Computed values

compound & symmetry & system & measured & functional & remark & ΔH$_{f}$ [eV/atom] \\
\hline
AgPN2 & I-42d & - & - & r²SCAN & doubtful: two programs disagree under PBEsol & -0.23 \\
BaCa2Mg & P4mm & - & - & GGA-PBEsol & - & -0.02 \\
tetragonal Sn$_{2}$Co$_{4}$MnTi & P4/nmm, No. 129 & 2:2 superlattice & - & GGA-PBEsol & - & -0.26 \\
orthorhombic dichlorophosphazene & Cmc2$_{1}$, No. 36 & - & PNCl2 (Pnma): formation enthalpy = -0.7014 eV/atom (relative to white phosphorus) & MS1 & doubtful: it includes the strain energy of another functional's geometry & -0.64 \\
cubic NiSc & Pm$\bar{3}$m, No. 221 & - & formation enthalpy = -89.4 kJ/mol, or -0.4633 eV/atom (powder, direct synthesis calorimetry) & OFR2 & doubtful: it includes the strain energy of another functional's geometry & -0.49 \\
trigonal GaAlCu$_{3}$NiHf$_{2}$ & P3m1, No. 156 & 3:3 superlattice & - & PET-OMat-S (machine-learned potential) & - & -0.39 \\
orthorhombic AlZr$_{2}$ & Cmcm, No. 63 & - & - & r2SCAN-L & doubtful: it includes the strain energy of another functional's geometry & -0.30 \\
YLu & P-6m2 & 3 + 3 superlattice & - & GGA-PBEsol & - & 0.01 \\